First-principles data

* In2Ga2SeTe3 (Fmm2), -1.5% (100) biaxial strain: r2SCAN+rVV10 computed smallest direct gap 0.606 eV
* Ge2Y2Te5 (P-3m1), -1.5% uniaxial strain along [1-100]: PBE0@PBE computed smallest direct gap 1.873 eV
* wurtzite boron nitride, (11-20) in-plane biaxial strain of +1.6%, no out-of-plane cell relaxation: GW (G₀W₀@PBE) computed smallest direct gap 10.06 eV [experimental value: BN (hexagonal (h-BN), P63/mmc): smallest direct gap = 6.45 eV (film, doped, 300 K, photocurrent excitation spectroscopy)]
* ZnGeTi2O6 (R3), -2% biaxial strain in the (0001) plane: r²SCAN computed smallest direct gap 1.771 eV
* Hf3Si3N8 (R3): LDA computed smallest direct gap 2.644 eV
* Hf2GeSiO8 (I-4), -0.8% biaxial strain in the (001) plane: HSE06@PBE computed smallest direct gap 6.864 eV
* SnSiO4 (C2): HSE06@PBE computed smallest direct gap 4.671 eV
* alpha-manganese sulphate, opposite spins on successive (001) layers: GGA-PBE computed smallest direct gap 2.693 eV
* palladium thiophosphate (P-3m1): HSE06@PBE computed smallest direct gap 2.732 eV
* Bi3SbSe6, atomically thin sheet: HSE06+D3(BJ) computed smallest direct gap 1.568 eV
* Ga3AlN4 (Pm), (001) in-plane biaxial strain of -3%, no out-of-plane cell relaxation: revTPSS computed smallest direct gap 2.442 eV [experimental value: Ga3AlN4 (alloy, P63mc): band gap = 3.95 eV (film, 106 nm, 300 K, spectroscopic ellipsometry)]
* germanium monoselenide, atomically thin sheet, strained +3% along both in-plane axes: HSE computed smallest direct gap 1.556 eV
* tungsten disulphide, atomically thin sheet, strained -1% along both in-plane axes: HSE computed smallest direct gap 2.584 eV
* CaSrZr2O6 (P4/mmm): r²SCAN computed smallest direct gap 4.211 eV
* zirconium(IV) selenide, atomically thin sheet: GGA-PBE computed smallest direct gap 1.126 eV
* SnSiC2 (P-4m2), +0.5% (100) biaxial strain: GGA-PBEsol computed smallest direct gap 1.953 eV
* tetragonal scheelite BiVO4 (I41/a): GGA-PBEsol computed smallest direct gap 2.126 eV
* NaInS2 (R-3m), +1% (0001) biaxial strain: HSE06@PBE computed smallest direct gap 2.994 eV
* ScBa2NbO6 (P4/mmm), +1.6% (001) biaxial strain: PW91 computed smallest direct gap 0.782 eV
* HfSi2O6 (C2), -0.8% biaxial strain in the (001) plane: HSE06@PBE computed smallest direct gap 7.005 eV
* TiNiSi (F-43m): PW91 computed smallest direct gap 1.302 eV
* hexagonal zinc(II) selenide, +1% (0001) biaxial strain: HSE06@PBE computed smallest direct gap 2.133 eV [experimental value: unstrained ZnSe (wurtzite, P63mc): band gap = 2.8 eV (300 K, direct)]
* Mo2TeS3 (Cm): PBE+D3(BJ) computed smallest direct gap 1.248 eV
* LaYH6O6 (P-6), +1.2% (0001) biaxial strain: GGA-PBEsol computed smallest direct gap 3.680 eV
* AsGa2N3 (Imm2): HSE (remark: doubtful: the step to a band edge, which was taken from another method's bands, may not hold here) computed smallest direct gap 0.932 eV
* ScSnSe2I (I-4m2), +1% strain applied along the [001] axis: GGA-PBE computed smallest direct gap 0.717 eV
* Ga3AlP2As2 (P-4m2): PBEsol0 computed smallest direct gap 2.565 eV
* SnGeSi2O8 (C2): GW (G₀W₀@PBE) computed smallest direct gap 6.275 eV
* TaNbO5 (Pm), under 12 GPa: GGA-PBE computed smallest direct gap 3.341 eV
* Cs6OCl4 (R-3c), on the lattice of Cs6OBr4: HSE06@PBE computed smallest direct gap 3.522 eV
* alpha-germanium monotelluride (R3m), (11-20) in-plane biaxial strain of +1.6%, no out-of-plane cell relaxation: GGA-PBEsol computed smallest direct gap 0.638 eV
* HfSSe (P-3m1): r2SCAN+rVV10 computed smallest direct gap 1.355 eV